Al$_2$GeSiO$_7$ (010) in Cm, 3.9 Å thick layer / HSE06@PBE / calculated E$_g$: 2.95 eV
AlBP$_2$ in P$\bar{6}$m2 / HSEsol / calculated E$_g$: 1.46 eV
PtRh (101) in P4/mmm, 20.3 Å thick layer / DFT (LDA) / calculated E$_g$: 0.00 eV
tetradymite-type Sb2SeTe2 in R-3m, sheet, 3 layers / hybrid DFT (HSE06) / calculated E$_g$: 0.43 eV; vs measured: bulk Sb2SeTe2 (R-3m): band gap = 0.34 eV (296 K, optical transmission)